First-principles data

Task: estimate the HSE result for NbI2Br2 (C2/m).
Answer: calculated minimum direct band gap 0.79 eV

Q: What does r2SCAN+rVV10 give for EuSe₂ (Fddd)?
A: The largest atom-resolved magnetic moment is 6.65 μ_B, the magnetization is 0.97 T, the abs((N_↑ − N_↓)/(N_↑ + N_↓)) at EF is 91 % and the E(lowest non-FM order) − E(FM) is 9 meV per magnetic atom.
Measurements on EuSe2 (tetragonal, I4/mcm) find a saturation moment per atom of 2.333 μB (single crystal, in a saturating field, 2 K, isothermal magnetisation).

Task: estimate the GGA-PBEsol result for Eu(OH)₃ (P-1).
Answer: non-f band gap (PBEsol, valence from the Hubbard-I limit) 4.7 eV

Q: What does r2SCAN+rVV10 give for Cs₃As₇ (R3)?
A: The calculated bandgap energy is 0.96 eV.

Task: estimate the r2SCAN+U result for Li₁₀Ni₂₇Sn₃O₄₀ (P1).
Answer: heat of formation -1.46 eV/atom

Q: What does HSE06+D3 give for LuI₃ (R-3)?
A: The magnetization M is 0.00 μ_B/atom.

Q: What does GGA-PBE give for Hg₃TeCl₄ (P3)?
A: The calculated minimum direct band gap is 2.61 eV.

Q: What does r2SCAN+U+rVV10 give for Na3Cr4F12 (R-3)?
A: The crystal density is 3.43 g/cm3 and the decomposition energy ΔEd (compound minus competing phases) is 54 meV per atom.

Task: estimate the r²SCAN result for Lu₂MgTiO₆ (P2₁/c).
Answer: heat of formation -3.56 eV/atom

Q: What does r2SCAN+D4 give for (SCl₂)(POCl₃) (P2₁/m)?
A: The calculated minimum direct band gap is 2.09 eV.

Task: estimate the r2SCAN+rVV10 result for KPbNbTcO6 (P4mm).
Answer: atomic volume 12.6 Å^3/atom

Q: What does r²SCAN give for EuCo₂As₂ (I4/mmm) (remark: the magnetic order is undecided)?
A: The abs((N_↑ − N_↓)/(N_↑ + N_↓)) at EF is 27 % and the E(lowest non-FM order) − E(FM) is 3 meV per magnetic atom.

Task: estimate the HSE result for CsAgO (I4/mmm).
Answer: calculated bandgap energy 2.76 eV

Q: What does HSE give for LiBSe₂ (I-42d)?
A: The calculated minimum direct band gap is 2.81 eV, the crystal density is 4.15 g/cm3 and the decomposition energy ΔEd (compound minus competing phases) is 11 meV per atom.

Task: estimate the r2SCAN+rVV10 result for Cs₂LiYBi₂ (Pmc2₁).
Answer: atomic volume 42.8 Å^3/atom

Task: estimate the r²SCAN result for RbFeZnP₂ (Cccm).
Answer: crystal density 4.08 g/cm3 and energy of cohesion 3.23 eV/atom

Task: estimate the GGA-PBE result for Sm₂O₂Te (I4/mmm).
Answer: crystal density 7.38 g/cm3 and decomposition energy ΔEd (compound minus competing phases) -132 meV per atom

Task: estimate the HSE result for RbIn₂SbO₆ (C2/m).
Answer: calculated minimum direct band gap 4.11 eV

Task: estimate the r²SCAN result for ThCo₂Sn₂ (I4/mmm).
Answer: calculated bandgap energy 0.00 eV

Task: estimate the GGA-PBE result for Sr₃La₆Co₂N₉ (I4/mmm).
Answer: crystal density 6.05 g/cm3, decomposition energy ΔEd (compound minus competing phases) -5 meV per atom, energy of cohesion 5.35 eV/atom and density of states at the Fermi level 0.26 per eV per atom

Task: estimate the HSE result for K₂Ag₂SiS₄ (Fddd).
Answer: calculated minimum direct band gap 3.39 eV

Task: estimate the r²SCAN result for KCuF₄ (P2₁/c).
Answer: calculated minimum direct band gap 1.29 eV

Q: What does GGA-PBE give for LaCuOS (P4/nmm)?
A: The atomic volume is 17.1 Å^3/atom.
As measured, it has a volume of 17.00 Å³/atom (diffraction).

Q: What does r²SCAN give for Ti4NiBi2 (I4/mcm) (no spin)?
A: The heat of formation is -0.33 eV/atom.